Computed values

Formula & Space group & System & Functional & Remark & Enthalpy of formation [eV/atom] & observed \\
\hline
TiHfSiN & R3m, No. 160 & - & LAK & doubtful: it includes the strain energy of another functional's geometry & -0.96 & - \\
beta-Si3N4 & - & input structure in space group P63/m & r2SCAN & doubtful: it includes the strain energy of another functional's geometry & -1.33 & formation enthalpy -828 kJ/mol (powder, 298.15 K, fluorine combustion calorimetry) \\
Hf2GeSiO8 & Pmmm, No. 47 & - & PBE & - & -2.64 & - \\
K2AgMnF6 & Fm-3m, No. 225 & - & PBE & doubtful: it includes the strain energy of another functional's geometry & -2.48 & - \\